Simulation summary

According to r²SCAN, cubic NiGeAs in F-43m, no. 216 has a density of states within about 0.2 eV of the Fermi level of 0.541 states/eV per atom and a mean Fermi velocity of 6.520 10⁵ m/s.

At the GGA-PBE level, HfNbO4 in I41/amd (-0.75% biaxial strain in the (100) plane) shows an energy relative to the unstrained cell of 2.258 meV/atom and a mean in-plane stress, positive in tension of -4.160 GPa.

At the GGA-PBE level, Li2SrNb2O7 in I4/mmm (+1.5% uniaxial strain along [001]) shows a hole mass (harmonic mean over directions) of 1.775 m_e, an energy relative to the unstrained cell of 0.481 meV/atom and a uniaxial stress, positive in tension of 1.151 GPa.

At the PET-OMat-S+D3(BJ) (machine-learned potential) level, orthorhombic ordered W0.25Mo0.75S2 in Pmm2, no. 25 shows a bulk modulus of 59 GPa.

According to GGA-PBE, orthorhombic BaPbSn2O6 in Pmm2, no. 25 (under biaxial strain of -1% in the (100) plane) has a longest distance from Ba to its first shell of neighbours of 3.030 Å and a strain normal to the (100) plane of 0.652 %.

At the LDA level, orthorhombic HfNb2O6 in C222, no. 21 (remark: doubtful: it includes the strain energy of another functional's geometry) shows an energy of formation of -2.75 eV/atom.

At the rVV10 level, monoclinic VSnAs2Cl2 in P2/m, no. 10 shows an energy of formation of -0.54 eV/atom.

At the HSE06@PBE level, tetragonal AlGa2P3 in I-4m2, no. 119 (under biaxial strain of +1% in the (001) plane) shows a calculated band gap of 2.15 eV.

According to r²SCAN, orthorhombic GeSiC in Imm2, no. 44 (under biaxial strain of +2% in the (001) plane) has a density of states within about 0.2 eV of the Fermi level of 0.025 states/eV per atom.

According to r²SCAN, α-titanium in P63/mmc, no. 194 has a volume of 17.3 Å³/atom. Experiment gives it a volume of 17.64 Å³/atom (diffraction).

At the GGA-PBE level, monoclinic ordered Sn0.125Ge0.75Si0.125 in Pm, no. 6 shows a lattice constant a of 7.156 Å, a lattice constant b of 4.125 Å, a lattice constant c of 7.163 Å, a density of 4.856 g/cm³, a mean distance to the nearest neighbour of 2.490 Å and a β of the conventional cell of 109.6 °.

At the PET-OMAD-S (machine-learned potential) level, Au3Bi3In2Sn in P3m1 (+2% biaxial strain in the (0001) plane) shows a volume of 26.3 Å³/atom.

According to GGA-PBEsol, tetragonal Cs2PbSnCl6 in P4/mmm, no. 123 has a volume of 35.6 Å³/atom.

According to SevenNet-l3i5 (machine-learned potential), orthorhombic TiNbAl2 in Amm2, no. 38 has an energy of formation of -0.38 eV/atom.

According to LDA, monoclinic Ru2PdNiSi8 in P2/m, no. 10 has a calculated band gap of 0.00 eV.

According to GLLB-SC, anatase (titanium(IV) oxide) (under biaxial strain of -0.5% in the (110) plane) has a calculated band gap of 4.26 eV. In the lab, unstrained TiO2 (anatase, I41/amd) shows a band gap of 3.2 eV (bulk).

At the RPBE level, tetragonal hafnium(IV) silicate in P-4m2, no. 115 (remark: doubtful: it includes the strain energy of another functional's geometry) shows an energy of formation of -2.41 eV/atom. When HfSiO4 (hafnon (zircon structure), I41/amd) is measured, the formation enthalpy is -2050.6 kJ/mol (298 K, drop solution calorimetry).

According to SCAN, trigonal ordered Cd0.5Zn0.5Te in P3m1, no. 156 has a hole mass (harmonic mean over directions) of 0.226 m_e.

At the MACE-MPA-0 (machine-learned potential) level, orthorhombic triiron carbide in Pnma, no. 62 (under biaxial strain of -0.75% in the (100) plane) shows an energy relative to the unstrained cell of 1.173 meV/atom and a mean in-plane stress, positive in tension of -2.590 GPa.

According to rVV10, cubic Li2PdAu in Fm-3m, no. 225 has an elastic constant C44 of 41.89 GPa and a Poisson's ratio (Hill average) of 0.400.

According to GFN1-xTB (tight binding), cubic ordered AlAs0.75P0.25 in P-43m, no. 215 has a volume of 21.5 Å³/atom.

At the GGA-PBE level, alpha-NaOH in Cmcm (at 1.5 GPa) shows a calculated band gap of 3.07 eV.

At the MACE-MPA-0 (machine-learned potential) level, Mn2FeZnC in P4/mmm (+1.6% uniaxial strain along [001]) shows a volume of 11.6 Å³/atom.

At the GGA-PBEsol level, tetragonal HfSn3S8 in P4/mmm, no. 123 (pressurized to 5 GPa) shows a lattice constant a of 4.291 Å, a lattice constant c of 12.99 Å, a density of 5.490 g/cm³, a mean distance to the nearest neighbour of 2.670 Å and a mean distance from the Sn site to its 8 nearest neighbours of 2.721 Å.

At the r²SCAN level, rutile magnesium difluoride shows a volume of 10.8 Å³/atom. When it is measured, the volume is 10.88 Å³/atom (diffraction).

At the optB88-vdW level, hexagonal AlBN2 in P-6m2, no. 187 shows a volume of 11.4 Å³/atom.

At the LAK level, tetragonal ordered Mg0.5Zn0.5Cl2 in P-4m2, no. 115 (+1% [110] uniaxial strain) shows a mean electron mass of 0.44 m_e.

At the GGA-PBEsol level, Mn2FeTe3 in R32 (-2.25% biaxial strain in the (0001) plane, other dimensions held) shows a density of states within about 0.4 eV of the Fermi level of 1.045 states/eV per atom, a spin polarisation near the Fermi level of -41.55 % and a largest spin moment on one atom of 3.439 μB.

At the r²SCAN level, monoclinic KLaCrO3 in C2, no. 5 shows a net moment of 0.00 μB/atom.

According to PET-MAD-S 1.6 (machine-learned potential), orthorhombic MoSeTe in Pmn21, no. 31 (remark: without LO-TO splitting) has a top optical phonon of 260 cm-1.

At the PBE+D3 level, monoclinic AgZn2GaO4 in P2/m, no. 10 shows a hole mass (harmonic mean over directions) of 0.679 m_e.

According to GGA-PBE, hexagonal Si3As4 in P63/m, no. 176 (remark: doubtful) has a shear modulus (Hill average) of 16.60 GPa, a Young's modulus (Hill average) of 44.99 GPa, an elastic constant C11 of 77.11 GPa, an elastic constant C12 of 39.24 GPa, an elastic constant C13 of 35.04 GPa and an elastic constant C33 of 95.28 GPa.